{"formula": "NiCuAl2", "sg": "R3m", "xc": "PET-OMat-S (machine-learned potential)", "frequency of the lowest Γ-point optical mode (negative values denote imaginary frequencies) [cm-1]": 91.33}
{"formula": "Sn4Si3GeSe12", "sg": "P1", "xc": "r2SCAN+rVV10", "enthalpy of formation [eV atom⁻¹]": -0.45}
{"formula": "NaBSiS4", "sg": "I-4", "xc": "PBEsol", "incompressibility [GPa]": 44}
{"formula": "FeCr2S4", "sg": "C2/m", "case": "at 3 GPa", "lab value": "FeCr2S4 (Fd-3m) at ambient pressure: volume = 17.85 Å³/atom (diffraction)", "xc": "PET-OMat-S (machine-learned potential)", "V/N [Å³/atom]": 14.0}
{"formula": "InAuAg2", "sg": "P4/mmm", "xc": "r2SCAN", "elastic stiffness constant C13 [GPa]": 82.71, "elastic stiffness constant C33 [GPa]": 118.0, "elastic stiffness constant C44 [GPa]": 28.24, "VRH Poisson's ratio": 0.402}
{"formula": "Ag2B2Te3Se", "sg": "C2", "xc": "PBEsol", "enthalpy of formation [eV atom⁻¹]": 0.14}
{"formula": "MgBa3O", "sg": "Pm-3m", "xc": "LAK", "V/N [Å³/atom]": 36.3}
{"formula": "CaAg2P", "sg": "Cm", "xc": "HSE06", "enthalpy of formation [eV atom⁻¹]": -0.36}
{"formula": "NbV5Ir2", "sg": "P-4m2", "xc": "r2SCAN", "V/N [Å³/atom]": 14.1}
{"formula": "Zr2O", "sg": "P-3m1", "xc": "SCAN", "electronic density of states near the Fermi level (within about 0.2 eV) [states/eV per atom]": 0.283, "Fermi velocity averaged over the Fermi surface [10⁵ m/s]": 5.869}
{"formula": "BiAl2SbTe4", "sg": "P2/m", "case": "fixed Al2BiAsTe4 cell", "xc": "PBEsol", "frequency of the lowest Γ-point optical mode (negative values denote imaginary frequencies) [cm-1]": 26.11}
{"formula": "TaBiO4", "sg": "I4_1/amd", "xc": "PBEsol", "remark": "without LO-TO splitting", "top zone-centre optical mode [cm-1]": 890}
{"formula": "Cd3Pt2Sr", "sg": "P6/mmm", "xc": "r2SCAN", "frequency of the lowest Γ-point optical mode (negative values denote imaginary frequencies) [cm-1]": 56.64}
{"formula": "GaScZnSeS2Te", "sg": "P1", "xc": "MACE-MPA-0+D3(BJ) (machine-learned potential)", "Voigt–Reuss–Hill shear modulus [GPa]": 13.08, "E_VRH [GPa]": 35.03, "maximum zone-centre phonon frequency ω_max of the modelled cell [cm-1]": 331.2, "mixing enthalpy with respect to P1 ZnScGaSe3Te and P1 ZnScGaS3Te [meV/atom]": -0.091, "VRH Poisson's ratio": 0.339, "isotropic aggregate V_P [km s⁻¹]": 3.561}
{"formula": "D019 GaFe3", "case": "+1.6% (10-10) biaxial strain", "xc": "PBEsol", "frequency of the lowest Γ-point optical mode (negative values denote imaginary frequencies) [cm-1]": 133.1}
{"formula": "B3NP2", "sg": "Imm2", "case": "uniaxial [001] strain of +2.4%", "xc": "PBEsol", "V/N [Å³/atom]": 9.7}